First-principles data

- cubic AgAuCd<sub>2</sub> (Fm-3m): DFT-PBE mean atomic volume 19.4 Å³ per atom [observed: volume = 18.35 Å³/atom (diffraction)]
- NbP (I41md): DFT-PBE heat of formation -1.05 eV atom⁻¹
- α-cristobalite-like CO2 (P41212): DFT-PBEsol (remark: without LO-TO splitting) highest Γ-point phonon frequency 1242 cm^-1 [observed: CO2 (alpha-CO2 (cubic), Pa-3): highest zone-centre phonon = 2344 cm⁻¹ (film, 65 K, infrared transmission spectroscopy)]
- HfSiO4 (P-3m1), at 1 GPa: DFT-PBEsol theoretical energy gap 4.19 eV [observed: HfSiO4 (amorphous) at ambient pressure: band gap = 6.0 eV]
- SSeSn, 2D sheet: DFT (LDA) heat of formation -0.37 eV atom⁻¹
- tetragonal N<sub>3</sub>NbTi<sub>2</sub> (I4/mmm): PET-OMAD-S (machine-learned potential) heat of formation -1.69 eV atom⁻¹
- chalcopyrite MgSb<sub>2</sub>Si: DFT-PBE theoretical energy gap 0.80 eV
- rhombohedral Al<sub>4</sub>NiRu (R-3m): DFT-PBEsol heat of formation -0.34 eV atom⁻¹
- ZnHfO3 (R3c): DFT-PBE heat of formation -2.68 eV atom⁻¹
- Al4PAs3 (Pmm2), +2.25% biaxial strain in the (001) plane: GW (G0W0 from PBE) theoretical energy gap 1.81 eV
- triclinic sodium manganese(III) oxide (NaMnO<sub>2</sub>) (P-1), +0.5% uniaxial strain along [001]: HSE03 net magnetization 0.00 μB per atom
- cubic Co<sub>3</sub>Fe<sub>4</sub>Ni (Im-3m): PET-OMat-S (machine-learned potential) heat of formation -0.02 eV atom⁻¹
- cubic tungstic oxide: PET-MAD-S 1.6 (machine-learned potential) (remark: without LO-TO splitting) highest Γ-point phonon frequency 554 cm^-1
- CdH<sub>2</sub>O<sub>2</sub>, 2D sheet, +2% biaxial strain in its plane: HSE06@PBE conduction band minimum below the vacuum level 1.91 eV
- rhombohedral ordered Si<sub>0.5</sub>Ge<sub>0.25</sub>Sn<sub>0.25</sub> (R3m), +2.4% uniaxial strain along [1-100], other dimensions held: PET-MAD-S 1.6 (machine-learned potential) (remark: without LO-TO splitting) highest Γ-point phonon frequency 380 cm^-1
- rhombohedral ordered Cd<sub>0.5</sub>Zn<sub>0.5</sub>HfO<sub>3</sub> (R3): WC mean atomic volume 12.1 Å³ per atom